DFT results

Task: estimate the r2SCAN result for SmPO₄ (P2₁/c, monoclinic).
Answer: shear modulus G 65.4 GPa, Young's modulus E 168 GPa, Poisson's ratio 0.29, density 5.72 g/cm3, bulk modulus of elasticity 130 GPa and A^U 0.41
Measurements on SmPO4 (P21/c) find a shear modulus of 62 GPa (polycrystal), a Young's modulus of 160 GPa (polycrystal) and a bulk modulus of 127 GPa (polycrystal).

Q: What does r2SCAN give for Al₂RhMn (P4/mmm, tetragonal)?
A: The volume-normalised absorption cross-section of a small spherical particle in water over 400–700 nm is 19 μm²/μm³ and the volume-normalised absorption cross-section of a small spherical particle in water over 700–1350 nm is 6.9 μm²/μm³.